compound & space group & case & experiment & method & remark & result \\
\hline
Ni7Al2Ga2 & P-6m2 & -2% biaxial strain in the (0001) plane & - & DFT-PBE & - & unit-cell parameter a 3.929 Å; c 9.956 Å; crystallographic density Dx 7.540 g/cm^3; mean nearest-neighbor separation 2.363 Å; distance from nickel to the closest atom in its first coordination shell 2.268 Å; maximum first-shell bond length around nickel 2.681 Å \\
SnCdO2 & #99 & at a pressure of 3 GPa & - & PBE+D3(BJ) & - & unit-cell parameter a 3.931 Å; c 4.058 Å; crystallographic density Dx 6.968 g/cm^3; mean nearest-neighbor separation 2.206 Å; distance from oxygen to the closest atom in its first coordination shell 2.193 Å; maximum first-shell bond length around oxygen 2.244 Å \\
KMnS2 & #15 & +1.6% axial strain in the [100] direction & - & DFT-PBE & - & unit-cell parameter a 7.231 Å; unit-cell parameter b 11.43 Å; c 5.240 Å; crystallographic density Dx 2.620 g/cm^3; mean nearest-neighbor separation 2.469 Å; distance from potassium to the closest atom in its first coordination shell 3.326 Å \\
Ni4Pt2Si3 & #38 & +0.5% axial strain in the [010] direction & - & DFT-PBE & - & unit-cell parameter a 3.303 Å; unit-cell parameter b 11.12 Å; c 6.261 Å; crystallographic density Dx 10.24 g/cm^3; mean nearest-neighbor separation 2.341 Å; distance from platinum to the closest atom in its first coordination shell 2.353 Å \\
W2AlN3 & #71 & at a pressure of 8 GPa & - & DFT-PBEsol & - & unit-cell parameter a 2.808 Å; unit-cell parameter b 4.126 Å; c 9.553 Å; crystallographic density Dx 13.11 g/cm^3; mean nearest-neighbor separation 2.014 Å \\
Fe2PdNi & #123 & under biaxial strain of -1.5% in the (001) plane & - & DFT-PBEsol & - & unit-cell parameter a 3.561 Å; c 3.730 Å; crystallographic density Dx 9.719 g/cm^3; mean nearest-neighbor separation 2.518 Å; distance from iron to the closest atom in its first coordination shell 2.518 Å; maximum first-shell bond length around iron 2.578 Å \\
Ga3Al3N2P4 & #8 & under biaxial strain of -1.6% in the (010) plane & - & DFT (LDA) & - & unit-cell parameter a 13.12 Å; unit-cell parameter b 3.649 Å; c 8.480 Å; crystallographic density Dx 3.765 g/cm^3; mean nearest-neighbor separation 2.079 Å; distance from phosphorus to the closest atom in its first coordination shell 2.237 Å \\
zinc-blende ZnS & F-43m & - & a = 5.41 Å (quoted from Landolt-Börnstein), density 4.09 g/cm³ (α, cubic, 293 K) & DFT-PBEsol & - & unit-cell parameter a 5.359 Å; crystallographic density Dx 4.206 g/cm^3; mean nearest-neighbor separation 2.320 Å; shortest interatomic distance involving Zn 2.320 Å \\
TaNbCl8 & #89 & - & - & DFT-PBEsol & doubtful & unit-cell parameter a 7.032 Å \\
MgCdSn2O6 & #146 & under biaxial strain of +0.5% in the (0001) plane & - & DFT-PBEsol & - & unit-cell parameter a 5.424 Å; c 14.36 Å; crystallographic density Dx 6.399 g/cm^3; mean nearest-neighbor separation 2.076 Å; distance from magnesium to the closest atom in its first coordination shell 2.088 Å; maximum first-shell bond length around magnesium 2.202 Å \\
WMoTe4 & - & two-dimensional structure, uniaxial strain of +0.75% in the sheet plane, transverse to the shortest primitive vector & - & DFT-PBEsol & - & unit-cell parameter a 3.490 Å; unit-cell parameter b 6.097 Å; mean nearest-neighbor separation 2.708 Å; distance between the outermost atomic planes 3.604 Å; distance from tungsten to the closest atom in its first coordination shell 2.711 Å; maximum first-shell bond length around tungsten 2.713 Å \\
CdZnS2 & #156 & - & - & DFT-r2SCAN & - & unit-cell parameter a 3.969 Å; c 26.33 Å; crystallographic density Dx 4.474 g/cm^3; mean nearest-neighbor separation 2.404 Å \\